Simulation summary

ZrNiGe [P4/nmm], at 15 GPa | PBEsol | mean atomic volume 14 Å³ per atom
Cl [Cmce] | rev-vdW-DF2 | mean atomic volume 25 Å³ per atom; vs measured: volume 27.89 Å³/atom (55 K, diffraction)
ordered Mg0.25Hg0.25Zn0.5Te [Amm2], +2% biaxial strain parallel to (010) | vdW-DF2 | calculated band gap 0.4 eV
Cu1 P2 U1 [I4/mmm], +3% biaxial strain parallel to (001) | PBEsol | density of states within about 0.2 eV of the Fermi energy 1.464 states/eV per atom | spin polarization near E_F 66.35 % | maximum site-projected spin moment 1.260 Bohr magnetons | E(ε) − E(0) 13.98 meV/atom | average in-plane normal stress (+ tensile, − compressive) 4.567 GPa
Pt1 Rh1 Sc1 Sn1 [I-4m2], +4.5% biaxial strain parallel to (110) | r2SCAN | lattice parameter a 4.272 Å | lattice parameter c 7.938 Å | volumetric mass density 10.61 g/cm3 | average nearest-neighbour interatomic distance 2.916 Å | shortest center-to-vertex distance in the Sc coordination polyhedron 2.916 Å | longest Sc bond length in the first coordination shell 3.120 Å
HfTi7S8 [P-6m2] | r2SCAN | mean atomic volume 15 Å³ per atom
Au2 Se4 Si1 Zn1 [Pmn2_1], -1% [001] uniaxial strain | r2SCAN (remark: doubtful) | hole eff. mass (directional harmonic avg.) 0.647 mₑ
ordered Cd0.5Zn0.5SnO2 [Imm2] | HSE06+D3 | volumetric mass density 5.865 g/cm3 | average nearest-neighbour interatomic distance 2.090 Å | lattice parameter a 5.460 Å | b-axis length 5.607 Å | lattice parameter c 8.863 Å | average distance from the Cd site to its 4 nearest neighbors 2.225 Å
B4 Zr5 [R-3m], keeping the Zr5C4 lattice | r2SCAN | calculated band gap 0.0 eV
Ag2 Cl6 Te1 [R-3], R3 ordering, 67% unlike pairs | r²SCAN+D3(BJ) | mean atomic volume 25 Å³ per atom
LiAgAlInS4 [I-4] | PBEsol | c33 69.29 GPa | c44 26.23 GPa | polycrystalline Poisson's ratio ν (Hill average) 0.341 | aggregate compressional wave velocity V_P 4.601 km/s | polycrystalline shear wave velocity 2.260 km/s | Debye temperature from elastic wave velocities 271.7 K
As1 B1 Ga1 P1 [R3m], +1.2% biaxial strain parallel to (0001) | PBEsol (remark: without LO-TO splitting) | highest phonon wavenumber at q = 0 (without LO–TO splitting) 711 cm^-1